Calculated properties

Within PBEsol, Ta5HfC3Si3 in Cm ((001) in-plane biaxial strain of -1%) is found to have an electronic DOS in a window of about ±0.4 eV centered on the Fermi energy of 0.403 states/eV per atom, a ΔE vs. the undeformed cell of 3.163 meV/atom and an average of the two in-plane principal stresses (tension taken as positive) of -3.744 GPa.

CuAu-ordered InGaSb2 in P-4m2 was studied in LDA, where its compression modulus equals 51 GPa.

Within PBE, C15 NaAu2 (pressure: 7.5 GPa) (remark: doubtful) is found to have an electronic DOS in a window of about ±0.2 eV centered on the Fermi energy of 0.216 states/eV per atom.

κ-Co3AlC was studied in r²SCAN (remark: doubtful: the average over energy may be far from the value at the Fermi level itself, and can even change the other way), where its electronic DOS in a window of about ±0.2 eV centered on the Fermi energy equals 0.523 states/eV per atom.

Cu2SnHfO4 in Cm (lattice fixed to that of Cu2SnGeO4) was studied in LDA+U, where its electronic DOS in a window of about ±0.2 eV centered on the Fermi energy equals 0.162 states/eV per atom.

Within Stillinger-Weber (force field), CdZnSeTe in P3m1 ([1-100] axis strained uniaxially by -4.5%) (remark: without LO-TO splitting) is found to have a highest optical phonon frequency at Γ of 301 cm-1.

Within PBEsol, wurtzite-stannite MgCu2SiSe4 ([100] axis strained uniaxially by -3%) is found to have a hole effective mass (harmonic mean over directions) of 0.373 m₀, a ΔE vs. the undeformed cell of 4.168 meV/atom and a σ_uniaxial (tensile > 0) of -1.992 GPa.

Within GW (G0W0@LDA), zirconium oxide in P42/nmc (pressure: 3 GPa) is found to have a calculated lowest direct bandgap of 5.892 eV. In the lab, ZrO2 (tetragonal, P42/nmc) shows a smallest direct gap of 5.87 eV (film, nanostructure, 5 nm layers in Al2O3 nanolaminate, Al2O3 absorption subtracted, optical transmission and reflection).

Within r2SCANh, 2H-carborundum (B4-type starting model) is found to have a calculated band gap of 3.25 eV. Experiment gives it a band gap of 3.3 eV (2H).

SiSn in P63mc (+2% uniaxial strain along [1-100]) was studied in r²SCAN, where its lowest Γ-point phonon frequency excluding acoustic modes (imaginary reported as negative) equals 51.06 cm-1.

Within PET-OMat-S (machine-learned potential), K2Ge2Se5 in P21/m (remark: doubtful) is found to have an average volume per atom of 35.0 Å^3/atom. Experiment gives it a volume of 32.08 Å³/atom (diffraction).

Within PBEsol, fluoroperovskite caesium calcium fluoride (applied [110]–[001] shear of +3.38%) (remark: without LO-TO splitting) is found to have a highest optical phonon frequency at Γ of 370 cm-1.